Computed values

crystal, space group, system, method, remark, result, lab value
In5P2As3, R3m, -, PBEsol, -, formation energy -0.19 eV/atom, -
trigonal YScGaN3, "P3m1, trigonal", -, GW (G0W0 from PBE), -, calculated band gap 1.53 eV, -
orthorhombic LaBi2, "Cmce, orthorhombic", "biaxial ε∥ = +1%, (010) plane", PBEsol, -, maximum first-shell La–neighbour separation r_max 3.538 Å; strain along the (010) plane normal -0.457 %, -
Cd2Sn3O8, C2/m, -, PBEsol, -, electron band mass 0.21 m0, -
orthorhombic MnFePtNi, "Pmmm, orthorhombic", -, PBEsol, not the ground state, maximum first-shell Fe–neighbour separation r_max 2.581 Å, -
monoclinic ordered SnS1.5Se0.5, "Pm, monoclinic", "biaxial ε∥ = +2%, (100) plane", HSE06, -, calculated band gap 1.57 eV, -
Zr2VWSe8, -, "2D sheet, in the Zr2VWS8 lattice", PBE, -, work function φ 4.96 eV, -
tetragonal YNi2Ga2C, "I4/mmm, tetragonal", -, vdW-DF-C09, -, "near-Fermi-level density of states (DOS, window half-width ≈ 0.2 eV) 0.464 states/eV per atom", -
Ge5SiN8, I-4, +3% biaxial strain in the (001) plane, PBE, -, average of the two in-plane principal stresses (tension taken as positive) 8.202 GPa, -
Al2PAs, R3m, -, GFN1-xTB (tight binding), without LO-TO splitting, highest phonon wavenumber at q = 0 (without LO–TO splitting) 393 1/cm, -
tetragonal ordered NaAuTe0.5Se0.5, "P4mm, tetragonal", -, LDA, -, cell volume per atom 21.8 Å³ per atom, -
tetragonal lead titanium oxide, -, "biaxial ε∥ = +2.4%, (001) plane", PET-MAD-S 1.6 (machine-learned potential), -, strain-induced change in total energy 6.650 meV per atom; average of the two in-plane principal stresses (tension taken as positive) 3.607 GPa, -
monoclinic Co3Ni3Sn4TeS3, "Cm, monoclinic", -, PBE, -, "near-Fermi-level density of states (DOS, window half-width ≈ 0.4 eV) 0.656 states/eV per atom", -
Cd2SeTe, R3m, +1% biaxial strain in the (0001) plane, PBE, without LO-TO splitting, highest phonon wavenumber at q = 0 (without LO–TO splitting) 162 1/cm, -
trigonal ordered Ga0.75Al0.25P0.75As0.25, "P3m1, trigonal", -, PBEsol, -, lowest zone-centre optic mode frequency (negative when imaginary) 55.54 1/cm, -
D022 VNi3, I4/mmm, at 16 GPa, PBE, -, cell volume per atom 10.5 Å³ per atom, VNi3 (I4/mmm) at ambient pressure: volume = 11.14 Å³/atom (diffraction)
zinc-blende SiGe, F-43m, -, GFN1-xTB (tight binding), -, bulk modulus 76 GPa, -
Ag6TeSe5, P3m1, -0.75% uniaxial strain along [0001], LDA, -, "near-Fermi-level density of states (DOS, window half-width ≈ 0.4 eV) 0.340 states/eV per atom", -
LaGdV2O8, I-4m2, -, PBE, doubtful, harmonic mean of the directional hole effective masses 4.484 m0, -
K3TaO8, I-42m, +0.8% biaxial strain in the (001) plane, SCAN, -, harmonic mean of the directional hole effective masses 3.987 m0, -
rhombohedral InAlO3, "R32, rhombohedral", "+2.25% [1-100] uniaxial strain, lateral dimensions fixed", PBEsol, -, average nearest-neighbor distance 1.981 Å; minimum distance from O to its nearest neighbors 1.925 Å; maximum first-shell O–neighbour separation r_max 2.102 Å, -
ordered W0.5Mo0.5Se0.75S0.25Te, -, "2D sheet, +1.5% in-plane biaxial strain", r2SCAN, doubtful, VBM depth below vacuum 5.64 eV, -
tetragonal Cu2TlSe2, "I4/mmm, tetragonal", "biaxial ε∥ = +2.4%, (100) plane", PBEsol, -, cell length c 14.47 Å; crystallographic density Dx 7.822 g/cc; average nearest-neighbor distance 2.628 Å; minimum distance from Tl to its nearest neighbors 3.388 Å; maximum first-shell Tl–neighbour separation r_max 3.388 Å; strain along the (100) plane normal -1.913 %, "unstrained Cu2TlSe2 (I4/mmm): a = 3.857, c = 14.038 Å"
YTi2Sn2Sb, P4mm, at 2 GPa, LDA, -, cell volume per atom 22.8 Å³ per atom, -
trigonal HgCd2SeTe2, "P3m1, trigonal", -, SevenNet-l3i5 (machine-learned potential), -, second-order elastic constant C44 10.81 GPa, -
Mg6ZnS7, R-3m, -2% uniaxial strain along [0001], PBEsol, -, "harmonic mean of the directional hole effective masses 0.502 m0; strain-induced change in total energy 2.968 meV per atom; uniaxial stress (+ tensile, − compressive) -2.678 GPa", -
hexagonal InBN2, "P-6m2, hexagonal", -, rev-vdW-DF2, -, formation energy 1.05 eV/atom, -
trigonal In3AlN3As, "P3m1, trigonal", -, PBEsol+D3, -, "near-Fermi-level density of states (DOS, window half-width ≈ 0.2 eV) 0.164 states/eV per atom", -
zinc-blende gallium(III) phosphide, "F-43m, cubic", -, rSCAN, -, electron band mass 0.30 m0, electron mass = 0.35 m_e (zincblende)
monoclinic Fe2CoNi, "P2/m, monoclinic", +1% strain applied along the [010] axis, PET-OMat-S (machine-learned potential), -, cell volume per atom 11.4 Å³ per atom, -
hexagonal NiCu, "P-6m2, hexagonal", -, PBE, -, unit-cell edge length a 2.509 Å; cell length c 4.167 Å; crystallographic density Dx 8.938 g/cc; average nearest-neighbor distance 2.509 Å, -
monoclinic SiGe2N4, "Pm, monoclinic", -, PBE, -, calculated band gap 2.71 eV, -